rhombohedral cadmium zinc selenide CdZnSe2 (space group R3m), +1% biaxial strain in the (0001) plane by HSE06@PBE => calculated band gap 1.69 eV; vs experiment: unstrained CdZnSe2 (alloy, F-43m): band gap 2.1 eV (experimental value quoted from Adachi's 2009 compilation)
tetragonal strontium scandium tantalum oxide Sr2ScTaO6 (space group P4/mmm), on the lattice of Sr2FeTaO6 by r²SCAN => calculated band gap 1.67 eV